- Ba2(SO4)2·H2O (space group P1, No. 1): DFT-r2SCAN formation energy from the elements -2.12 eV/atom
- Ni2O3 (space group R-3c, No. 167): DFT-r2SCAN formation energy from the elements -1.07 eV/atom; vs lab value: Ni2O3 (phase not stated): formation enthalpy = -489.5 kJ/mol, or -1.015 eV/atom
- Al28C20Si (space group R-3, No. 148): SCAN formation energy from the elements -0.19 eV/atom
- Al2As2GaRbTe2 (space group I-4m2, No. 119): HSE06+D3 formation energy from the elements -0.67 eV/atom
- ordered Hg0.25Zn0.75O (space group C2, No. 5): r2SCAN+rVV10 formation energy from the elements -1.31 eV/atom
- AlLiMg3Te5 (space group C222, No. 21): DFT-r2SCAN formation energy from the elements -0.97 eV/atom
- RbScTe2 (space group R-3m): r2SCANh formation energy from the elements -1.51 eV/atom
- CuF48Pd8Sr7 (space group P-1, No. 2): DFT-r2SCAN formation energy from the elements -2.43 eV/atom
- rock-salt RbI (space group Fm-3m): r2SCAN+rVV10 formation energy from the elements -1.71 eV/atom; vs lab value: formation enthalpy = -330 kJ/mol (298 K, thermochemical table)
- B2CdO4 (space group P6_3, No. 173): DFT-HSE06 formation energy from the elements -2.15 eV/atom
- Co2Ga4GeZn (space group P4_2/m, No. 84): rev-vdW-DF2 formation energy from the elements 0.18 eV/atom
- CHfNSc (space group P4/nmm, No. 129): DFT-r2SCAN formation energy from the elements -1.61 eV/atom